GeSe(100) surface in Imm2, #44, 11.3 Å thin film
functional: MS-PBEl
ionization potential (IP): 5.1 eV
measured: GeSe (orthorhombic layered, Pnma): ionisation energy 5.12 eV ((100) face, UPS)

InAl4P2As3(010) surface in Cm, #8, 8.0 Å thin film
functional: LDA
ionization potential (IP): 5.6 eV

IrAsTe(001) surface in P21/c, #14, 12.4 Å thin film
functional: SCAN+rVV10
ionization potential (IP): 4.9 eV

Rb2VCl3F(100) surface in Immm, #71, 4.2 Å thin film
functional: PBEsol
remark: not the ground state
ionization potential (IP): 2.7 eV

4H-AgI, two-dimensional structure, N = 3 layers
functional: r2SCAN
ionization potential (IP): 5.9 eV

YAgSSe(10-11) surface in R-3m, #166, 11.2 Å thin film
functional: LDA
ionization potential (IP): 5.4 eV

MgNb2S4 in Pnnm, (100) surface, 5.7 Å film
functional: HSE06
ionization potential (IP): 4.4 eV

MgH2OCl2(001) surface in Pnma, #62, 16.9 Å thin film
functional: v2-sregTM
ionization potential (IP): 5.8 eV

V2Sn3S10 in C2/m, sheet, 2 layers
functional: rVV10
ionization potential (IP): 6.3 eV

SrWO4(110) surface in Cmc21, #36, 3.7 Å thin film
functional: BEEF-vdW
ionization potential (IP): 6.7 eV

SrTiF6 in R-3m, (11-20) surface, 7.2 Å film
functional: HISS
ionization potential (IP): 12.0 eV

CsKNaP in P-3m1, (10-10) surface, 4.5 Å film
functional: r2SCAN
ionization potential (IP): 1.6 eV

SnSSe, two-dimensional structure
functional: LDA
ionization potential (IP): 6.4 eV

Pt3TeS4Se, neutral V(S) (site 2 of 2) in a sheet, cell size N_atoms = 36
functional: HSE06
remark: doubtful
ionization potential (IP): 5.4 eV

Hf2ZrS3Se3 in P31m, sheet, 2 layers
functional: HSEsol+SOC
remark: doubtful
ionization potential (IP): 6.3 eV

In2Ga4Te5Se in Cm, sheet, 2 layers
functional: HISS
remark: doubtful
ionization potential (IP): 5.6 eV